According to PBEsol0, Zn2NCl (space group P3m1) (+2% biaxial strain in the (0001) plane) has a calculated bandgap of 1.69 eV. In the lab, unstrained Zn2NCl (Pna21) shows a band gap of 3.21 eV.

According to SevenNet-0+D3(BJ) (machine-learned potential), γ-GaSe (-2% isotropic strain within the (0001) plane) has a strain energy E<sub>s</sub> of 6.225 meV atom⁻¹ and an average in-plane normal stress (+ tensile, − compressive) of -2.079 GPa.